First-principles data

r²SCANh run on CsRbTlCl5 [Imm2] finished: theoretical band gap = 3.45 eV
r2SCAN meta-GGA run on Cd₂HgSSe₂ [No. 119] finished: heat of formation = -0.59 eV atom⁻¹
r2SCAN meta-GGA run on (0001)-oriented InCrO₃ surface [No. 148], film thickness 9.4 Å finished: surface energy per unit area = 1.26 J/m2
r²SCAN+D3(BJ) run on Se [No. 19] finished: theoretical largest spacing between adjacent energy levels near the Fermi level = 1.661 eV, theoretical electronic gap between occupied and empty levels = 1.661 eV; vs expt.: Se (P3121): band gap 1.85 eV
DFT (PBEsol) run on ScNi₄Cu [No. 216], neutral scandium-on-copper antisite, pure-element reservoirs, 24-atom supercell (remark: doubtful) finished: formation enthalpy = -1.65 eV
SevenNet-0 (machine-learned potential) run on Na₂SnF₆ [No. 162], mercury dopant on a sodium site, substitution level 1/6 finished: substitution energy E_sub = 4.25 eV
BEEF-vdW run on Cd3ZnSTe2Se [Pm] finished: heat of formation = -0.50 eV atom⁻¹
HSE06 hybrid DFT run on InAlSe₂ [No. 9], neutral interstitial argon atom, pure-element reservoirs, 32-atom supercell (remark: doubtful: it includes the strain energy of another functional's geometry) finished: formation enthalpy = 1.95 eV